DFT results

formula	symmetry	case	functional	result	expt.
L21 Ru2CrSi	-	-	PBE	density 9.07 g/cm³; E_hull (compound itself excluded from the hull) -95 meV atom⁻¹; energy of cohesion 5.97 eV/atom	-
SiO2	No. 199	-	HSE06	computed min. direct gap 7.65 eV	SiO2 (P42/mnm): optical gap 8.75 eV (single crystal, 290 K, optical absorption threshold)
Rb2AuSb	No. 63	-	r2SCAN	formation energy -0.61 eV/atom	-
Mn2FeSb2	Ibam	-	r2SCAN with spin-orbit coupling, self-consistent	MAE per unit volume K in r2SCAN with self-consistent spin-orbit coupling 0.22 MJ/m³; MCA energy per magnetic atom calculated self-consistently with r²SCAN 0.047 meV	-
K3Na3As2	Pn-3m	-	r2SCAN	magnetization M 0.00 μ_B/atom	-
NaLiZr2S5	C2/m	-	r2SCAN+rVV10	computed min. direct gap 1.60 eV	-
chalcopyrite AgAlSe2	-	-	HSE06	computed min. direct gap 2.31 eV; density 4.89 g/cm³; E_hull (compound itself excluded from the hull) -75 meV atom⁻¹	band gap 2.55 eV (chalcopyrite), density 5.07 g/cm³ (chalcopyrite, X-ray)
GdAu2Si2	No. 139	-	r2SCAN	mean atomic volume 18.5 Å³ per atom	volume 18.30 Å³/atom (diffraction)
HfSeS	No. 11	-	HSE06	computed min. direct gap 1.61 eV; computed band gap with SOC 1.31 eV	-
LiAuI3Br	No. 7	NSP calculation	r2SCAN+rVV10	density 5.83 g/cm³; energy of cohesion 2.44 eV/atom	-
NaLi2Cl3	No. 136	compare: mixture	RPBE	volume calculated with the RPBE functional 26.38 Å³ per atom; ΔEf (RPBE) -1.802 eV/atom	-
ZnMnWBr7	C2221	-	r2SCAN+U+rVV10	density 4.95 g/cm³; E_hull (compound itself excluded from the hull) 43 meV atom⁻¹	-